First-principles data

According to PBEsol+SOC, KAg3TiSe4 (P-43m) has a ΔE<sub>f</sub> of -0.6 eV per atom. According to HSE, Ta<sub>3</sub>Rh<sub>5</sub> (Cmmm) (-0.8% equibiaxial strain in (001)) has a lowest zone-center optical phonon frequency (negative if imaginary) of 102.3 1/cm. At the GGA-PBEsol level, Co<sub>3</sub>Cu<sub>2</sub>Ge (Cmmm) shows a computed band-gap energy of 0.0 eV. At the GGA-PBEsol level, TaNb<sub>5</sub> (Cmmm) shows a calculated density of 10.19 g/cm^3, a mean nearest-neighbor separation of 2.827 Å, an a of 4.630 Å, a lattice constant b of 9.829 Å, a cell length c of 4.625 Å and an average nearest-neighbor distance at the 8-coordinate Nb site of 2.834 Å. According to PET-OMat-S (machine-learned potential), Ru<sub>2</sub>Pt<sub>3</sub> (R-3m) has a lowest zone-center optical phonon frequency (negative if imaginary) of 48.31 1/cm. According to GGA-PBEsol, BeCdZn<sub>2</sub>Se<sub>4</sub> (Pmm2) has a ΔE<sub>f</sub> of -0.6 eV per atom. At the r2SCAN+D3(BJ)-ATM level, Sr5CaO6 (C2/m) (remark: without LO-TO splitting) shows a maximum zone-center phonon frequency (no LO-TO splitting) of 448 1/cm. According to optPBE-vdW, RbCrF6 (R-3) (-3.6% biaxial strain in the (0001) plane) (remark: without LO-TO splitting) has a maximum zone-center phonon frequency (no LO-TO splitting) of 639 1/cm. At the r²SCAN level, AlIn3S6 (Cm) shows a volume of 29 Å3/atom. At the r²SCAN level, ordered Mg<sub>0.5</sub>Zn<sub>0.5</sub>PbAs<sub>2</sub> (I-4) (keeping the MgZnSn<sub>2</sub>As<sub>4</sub> lattice) (remark: without LO-TO splitting) shows a maximum zone-center phonon frequency (no LO-TO splitting) of 328 1/cm. According to GFN1-xTB (tight binding), ZrSnPt3Se10 (P3m1) (remark: doubtful: it relaxed to a cell whose proportions differ from the given one's by over 8%; without LO-TO splitting) has a maximum zone-center phonon frequency (no LO-TO splitting) of 237 1/cm. According to SevenNet-l3i5 (machine-learned potential), L12 FePd<sub>3</sub> (+1.5% equibiaxial strain in (110)) has a lowest zone-center optical phonon frequency (negative if imaginary) of 102.8 1/cm. At the GGA-PBEsol level, Li<sub>2</sub>MgCl<sub>4</sub> (Cmmm) shows a volume of 19 Å3/atom. According to LDA, lonsdaleite Ge (uniaxially strained by +1% along [1-100]) has a computed band-gap energy of 0.0 eV. According to LDA, CaF2 (Fm-3m) (+3.38% shear strain between [110] and [001]) (remark: without LO-TO splitting) has a maximum zone-center phonon frequency (no LO-TO splitting) of 342 1/cm. Measurements on unstrained CaF2 (fluorite, Fm-3m) find a highest zone-centre phonon of 320 cm⁻¹ (Raman spectroscopy). According to GGA-PBEsol, LaLuNb<sub>2</sub>O<sub>8</sub> (Cm) (-2% equibiaxial strain in (001)) has a static ε<sub>r</sub> of 37. At the r²SCAN level, SrLaSi<sub>2</sub> (Pmc2<sub>1</sub>) shows a calculated density of 4.427 g/cm^3, a mean nearest-neighbor separation of 2.847 Å, an a of 4.016 Å, a lattice constant b of 6.105 Å, a cell length c of 8.650 Å and an average nearest-neighbor distance at the 7-coordinate Sr site of 3.269 Å. At the MS-B86bl level, ZrTiAu (I4mm) shows a volume of 19 Å3/atom. At the r2SCAN+D3(BJ)-ATM level, Rb2OsO2F4 (C2/m) (remark: without LO-TO splitting) shows a maximum zone-center phonon frequency (no LO-TO splitting) of 957 1/cm. According to HSE, KNa<sub>2</sub>Au<sub>3</sub>SbAs (R3m) has a ΔE<sub>f</sub> of -0.5 eV per atom. According to r2SCAN+D3(BJ), CaYC<sub>4</sub> (Cmmm) (uniaxially strained by +3% along [001]) has a volume of 15 Å3/atom. At the HLE16 level, Li<sub>2</sub>MgSnSe<sub>4</sub> (P2/m) shows an effective mass of electrons of 0.50 m_e. According to r²SCAN, Zr<sub>4</sub>C<sub>3</sub>N (Cmmm) has a calculated density of 6.716 g/cm^3, a mean nearest-neighbor separation of 2.338 Å, an a of 6.623 Å, a lattice constant b of 9.360 Å, a cell length c of 3.310 Å and an average nearest-neighbor distance at the 6-coordinate Zr site of 2.341 Å. At the GGA-PBEsol level, Ba<sub>2</sub>Mg<sub>2</sub>P<sub>2</sub>O (I4/mmm) shows a ΔE<sub>f</sub> of -1.4 eV per atom.